1. Nb4Rh4Ga2BiSb in I-4: B3LYP theoretical band gap 1.31 eV
2. ordered Cs1.5Rb0.5AgP in Pm: PBEsol theoretical band gap 0.91 eV
3. AuCuBr6 in R-3: HSE06 theoretical band gap 0.58 eV
4. Mn3Si in Fm-3m, -1.2% uniaxial strain along [001]: AM05+SOC (remark: doubtful) theoretical band gap 0.00 eV [measured: unstrained Mn3Si (Fm-3m): band gap = 0 eV (a metal, no gap)]
5. CaO2 (calcium peroxide) in C2/c, +2% uniaxial strain along [010]: DD-RSH-CAM theoretical band gap 7.93 eV
6. ordered Ba0.5Sr0.5MgSi0.75Ge0.25 in I4mm: BLYP theoretical band gap 0.00 eV
7. Hf3ZrCN2 in I4mm: WC theoretical band gap 0.00 eV
8. Zn3ScS4 in Cmmm: N12 theoretical band gap 0.00 eV